Formula, Space group, Case, Method, Remark, Result, measured
MgSc3B8, P6/mmm, -, PET-OMAD-S (machine-learned potential), -, bulk modulus 168 GPa, -
Al2CuPt, P3m1, -, optB88-vdW, -, volume 15 Å³ per atom, -
rocksalt zirconium carbide, -, +3% (001) biaxial strain, DFT (LDA), without LO-TO splitting, highest zone-center phonon frequency 493 cm⁻¹, "unstrained ZrC (Fm-3m): zone-centre TO phonon = 13 THz, or 434 cm⁻¹ (zone-centre optical mode, TO and LO not distinguished)"
palladium, -, -, DFT-r2SCAN, -, "elastic constant C44 57.24 GPa; Drude plasma energy (mean over directions) 7.288 eV; resistivity times mean free path, ρλ (mean over directions) 4.489 10⁻¹⁶ Ω m²; Poisson's ratio (Hill average) 0.406; longitudinal speed of sound in a polycrystal 4.450 km/s; transverse speed of sound in a polycrystal 1.772 km/s", "C44 = 71.73 GPa (fcc, single crystal, 300 K, adiabatic), plasma energy = 6.5 eV (crystalline, Drude range up to 0.16 eV, damping 0.16 eV, optical), Poisson's ratio = 0.39 (fcc, 298 K, annealed), longitudinal speed of sound = 4540 m/s (fcc, 293 K), transverse speed of sound = 1932 m/s (polycrystal, 293 K)"
antifluorite magnesium silicide, -, "+3% [001] uniaxial strain, lateral dimensions fixed", HSE03, -, calculated smallest direct gap 2.179 eV, "unstrained Mg2Si (Fm-3m): smallest direct gap = 2.17 eV (roughly, at 77 K, by reflectivity)"
SrCaO2, P4/mmm, -, DFT-PBEsol, -, transverse speed of sound in a polycrystal 3.962 km/s; elastic Debye temperature 525.3 K, -
TaZrHf2N4, I-4m2, -, DFT-r2SCAN, -, elastic constant C33 636.1 GPa; elastic constant C44 112.7 GPa; Poisson's ratio (Hill average) 0.271; longitudinal speed of sound in a polycrystal 6.365 km/s; transverse speed of sound in a polycrystal 3.568 km/s; elastic Debye temperature 524.8 K, -
Y3LaS4, Pm-3m, -, PET-OMAD-S (machine-learned potential), -, shear modulus (Hill average) 35.37 GPa; Young's modulus (Hill average) 94.16 GPa; highest zone-centre vibration of the computed cell 316.9 cm⁻¹; energy of mixing from LaS and YS in the Fm-3m structure 36.22 meV/atom; Poisson's ratio (Hill average) 0.331; longitudinal speed of sound in a polycrystal 5.210 km/s, -
TiZrN2, R-3m, -, DFT-PBEsol, -, formation energy -1.9 eV per atom, -
magnesium oxide, -, at a pressure of 1.5 GPa, rigid-ion Morse (force field), -, volume 9 Å³ per atom, "MgO (Fm-3m) at ambient pressure: volume = 9.28 Å³/atom (77 K, diffraction)"
antifluorite lithium selenide, -, at a pressure of 3 GPa, PW91, -, mean electron effective mass 0.37 electron masses, -
AlCoIrTi, P4mm, -, PET-OMat-S (machine-learned potential), -, formation energy -0.7 eV per atom, -
L11 CuPt, -, +2% (0001) biaxial strain, PET-MAD-S 1.6 (machine-learned potential), -, lowest optical phonon at the zone centre (negative if imaginary) 126.1 cm⁻¹, -
Ca2SrNSb, P4/mmm, -, DFT-PBEsol, -, elastic Debye temperature 383.9 K, -
gallium fluoride, R-3c, -, DFT-PBEsol, without LO-TO splitting, highest zone-center phonon frequency 639 cm⁻¹, -
Al3P2N, P3m1, -, DFT (LDA), doubtful: the gap is so narrow that the bands may be crossed or inverted, calculated smallest direct gap 0.054 eV, -
zinc selenide, -, -, DFT-PBEsol, -, mean electron effective mass 0.09 electron masses, electron mass = 0.13 m_e
sodium chloride, -, -0.8% [110] uniaxial strain, DFT-PBEsol, without LO-TO splitting, highest zone-center phonon frequency 174 cm⁻¹, "NaCl (Fm-3m): highest zone-centre phonon = 164 cm⁻¹ (film, far-infrared transmission)"
lithium indium oxide, I41/amd, -1% (001) biaxial strain, WC, -, hole mass (harmonic mean over directions) 0.966 m_e, -
PtWSi, F-43m, -, DFT-PBEsol, -, density of states within about 0.2 eV of the Fermi level 1.155 states/eV per atom; mean Fermi velocity 2.877 10⁵ m/s; elastic constant C11 209.9 GPa; elastic constant C12 221.7 GPa; elastic constant C44 -12.65 GPa, -
Cu2AlPt, I-4m2, -, DFT-PBE, -, volume 13 Å³ per atom, -
Pb3Y, Pm-3m, -, DFT-PBEsol, -, density 10.62 g/cm³; mean distance to the nearest neighbour 3.399 Å; lattice constant a 4.807 Å; mean distance from the Pb site to its 12 nearest neighbours 3.399 Å, a = 4.823 Å (diffraction)
AlSb, F-43m, +3% biaxial strain in the (001) plane, DFT-PBEsol, -, bulk modulus 47 GPa, "unstrained AlSb (F-43m): bulk modulus = 59.2 GPa (298 K, adiabatic)"
kotulskite (palladium monotelluride), -, -, DFT-PBEsol, -, volume 21 Å³ per atom, volume = 21.17 Å³/atom (diffraction)